Computed values

Formula	Symmetry	Case	Method	Remark	Result	lab value
Sr2PCl	R-3m	-	HSE06@PBE	-	calculated lowest direct bandgap 2.364 eV	-
ZnCd2Mg2S5	I-4m2	-	DFT-PBEsol	-	C13 55.14 GPa; C33 78.12 GPa; C44 28.12 GPa; VRH Poisson's ratio 0.357; polycrystalline longitudinal sound velocity 4.937 km/s; aggregate shear-wave velocity VS 2.328 km/s	-
LaPdMnGe2	I-4m2	+1% biaxial strain in the (110) plane	SevenNet-0 (machine-learned potential)	-	E_strain 1.292 meV atom⁻¹; mean in-plane normal stress in the tension-positive convention 1.075 GPa	-
Cd2Pb2S3Te	Cm	-0.8% uniaxial strain along [010]	PBE0	doubtful: the step to a band edge, which was taken from another method's bands, may not hold here	calculated E_gap 1.87 eV	-
Sn3Cd	I4/mmm	-	rev-vdW-DF2	doubtful	density of states within about 0.2 eV of the Fermi energy 0.548 states/eV per atom; ⟨vF⟩ 10.06 10⁵ m/s	-
Ba2CaNbO6	C2/m	-3% uniaxial strain along [100]	PET-MAD-S 1.6 (machine-learned potential)	-	E_strain 6.418 meV atom⁻¹; σ_uniaxial (tensile > 0) -4.478 GPa	-
CaMg2Cu4	I4/mmm	-	DFT (LDA)	-	density of states within about 0.2 eV of the Fermi energy 0.336 states/eV per atom	-
B2AsP	R3m	2 + 2 superlattice	mBJ	-	calculated E_gap 1.70 eV	-
ordered Ta0.8Nb0.2W	P4/mmm	-	WC	-	volume 16.6 Å³ per atom	-
sodium gallate (NaGaO2)	R-3m	+1% biaxial strain in the (0001) plane	r2SCAN+rVV10	-	volume 10.3 Å³ per atom	unstrained NaGaO2 (Pna21): volume = 13.12 Å³/atom (diffraction)
AlIr2Mo	P4/mmm	-	hybrid DFT (HSE06)	-	softest optical mode frequency at q = 0 (negative if unstable) 115.4 cm-1	-
Al2Ta8SiGe	P422	-	WC	doubtful: it includes the strain energy of another functional's geometry	formation energy from the elements -0.32 eV/atom	-
Al2In3P4As	R3m	-	DFT-PBEsol	-	bulk modulus K 71 GPa	-
scheelite-type lutetium orthovanadate	-	-1% biaxial strain in the (110) plane	r2SCAN+D3(BJ)-ATM	-	calculated lowest direct bandgap 2.887 eV	unstrained LuVO4 (I41/amd): band gap = 3.76 eV (optical absorption)
ordered HgBr1.5I0.5	Cm	-	BEEF-vdW	-	volume 42.2 Å³ per atom	-
Al5BN6	P31m	+2% uniaxial strain along [0001]	hybrid DFT (HSE06)	-	calculated E_gap 5.97 eV	-